Computed values

Q: What does Boltzmann equation in r2SCAN+U give for Na3Co3MnO8 (R-3m)?
A: The share of the lattice thermal conductivity that is tunnelling between modes at 300 K by the Boltzmann equation in r2SCAN+U is 4.00 % and the mean width of the phonons, as a share of their frequency, in r2SCAN+U at 300 K is 1.0 %.

Task: estimate the r2SCAN+U result for Ni2FePdO6 (R3) (remark: without scattering by electrons or spins; metallic, and in good metals electrons carry most of the heat; the lattice part leaves out scattering by electrons, so may be too high).
Answer: lattice thermal conductivity along a at 300 K by the Boltzmann equation in r2SCAN+U 15.10 W/(m K), lattice thermal conductivity along b at 300 K by the Boltzmann equation in r2SCAN+U 15.10 W/(m K), lattice thermal conductivity along c at 300 K by the Boltzmann equation in r2SCAN+U 15.21 W/(m K), lattice thermal conductivity in its best direction at 300 K by the Boltzmann equation in r2SCAN+U 15.21 W/(m K) and mean lattice thermal conductivity with one isotope of each element at 300 K by the Boltzmann equation in r2SCAN+U 15.33 W/(m K)

Q: What does r2SCAN+rVV10 give for γ-InSe (R3m)?
A: The lattice thermal conductivity along a at 300 K by the Boltzmann equation in r2SCAN is 11.44 W/(m K), the lattice thermal conductivity along b at 300 K by the Boltzmann equation in r2SCAN is 11.44 W/(m K), the lattice thermal conductivity along c at 300 K by the Boltzmann equation in r2SCAN is 1.62 W/(m K), the free path beyond which half of the heat is carried at 300 K by the Boltzmann equation in r2SCAN is 80.5 nm, the mean lattice thermal conductivity with one isotope of each element at 300 K by the Boltzmann equation in r2SCAN is 8.31 W/(m K) and the share of the heat-carrying phonons' scattering that is by four-phonon collisions at 300 K by the Boltzmann equation in r2SCAN is 14.7 %.
Experiment gives it a thermal conductivity of 8.5 W/(m K) (in the basal plane, 295 K, beam-offset time-domain thermoreflectance) and a thermal conductivity of 0.76 W/(m K) (along c, 295 K, time-domain thermoreflectance).

Task: estimate the r²SCAN result for the ScTaOs2 (211) surface (Fm-3m).
Answer: work function 3.7 eV

Q: What does HSE06 give for Sc4C3 (I-43d)?
A: The volume is 13 Å³ per atom.

Task: estimate the phonons alone in r2SCAN, at 300 K result for CrB-type YGe (Cmcm).
Answer: mean free path of electrons at 300 K in r2SCAN, with any correction for spin-orbit coupling 7.5 nm and phonon-limited resistivity at 300 K in r2SCAN, with any correction for spin-orbit coupling 28.23 μΩ cm

Task: estimate the r2SCAN+rVV10 result for PbBi2O5 (Pnma).
Answer: formation energy -1.2 eV per atom

Task: estimate the r²SCAN result for Pd6Cu7 (P6_3/mmc).
Answer: formation energy -0.1 eV per atom

Q: What does the Boltzmann equation for a metal (on r2SCAN's electron-phonon coupling, with PBEsol's spin-orbit correction) give for delta-AuSn (P63/mmc)?
A: The mean free path of electrons at 300 K in r2SCAN, with any correction for spin-orbit coupling is 9.2 nm, the phonon-limited resistivity at 300 K in r2SCAN, with any correction for spin-orbit coupling is 13.04 μΩ cm, the resistivity at 300 K of a square wire 8 nm wide in r2SCAN, with any correction for spin-orbit coupling is 25.9 μΩ cm, the Drude lifetime of the electrons at 300 K in r2SCAN, with any correction for spin-orbit coupling is 7.4 fs, the ratio of the highest to the lowest resistivity by direction is 1.39 and the phonon-limited resistivity at 300 K along the best direction is 11.82 μΩ cm.

Task: estimate the r²SCAN result for Sc2Ti2O7 (C2/m).
Answer: lattice thermal conductivity in its best direction at 300 K by the Boltzmann equation in r2SCAN 7.76 W/(m K)

Task: estimate the r²SCAN result for the Zr3O (0001) surface (P6_322).
Answer: surface energy 1.9 J/m²

Task: estimate the r2SCAN+U result for BaCr2O4 (Pmmn).
Answer: volume 13 Å³ per atom
As measured, BaCr2O4 (Pmmn) has a volume of 13.37 Å³/atom (diffraction).

Task: estimate the the Boltzmann equation for a metal (on r2SCAN's electron-phonon coupling, with PBEsol's spin-orbit correction) result for Zr6PtSb2 (P-62m).
Answer: mean free path of electrons at 300 K in r2SCAN, with any correction for spin-orbit coupling 4.2 nm, phonon-limited resistivity at 300 K in r2SCAN, with any correction for spin-orbit coupling 48.65 μΩ cm, resistivity at 300 K of a square wire 8 nm wide in r2SCAN, with any correction for spin-orbit coupling 25.4 μΩ cm, Drude lifetime of the electrons at 300 K 9.9 fs, ratio of the highest to the lowest resistivity by direction in r2SCAN, with any correction for spin-orbit coupling 6.60 and phonon-limited resistivity at 300 K along the best direction in r2SCAN, with any correction for spin-orbit coupling 21.13 μΩ cm

Task: estimate the r2SCAN+rVV10 result for the Bi4GaTe7 (0001) surface (P-3m1).
Answer: surface energy 0.2 J/m²

Task: estimate the r2SCAN+rVV10 result for Ba2P7Br (P21/m).
Answer: formation energy -0.9 eV per atom

Q: What does r²SCAN give for LaIn3 (Pm-3m)?
A: The phonon-limited resistivity at 300 K along the best direction in r2SCAN, with any correction for spin-orbit coupling is 18.19 μΩ cm.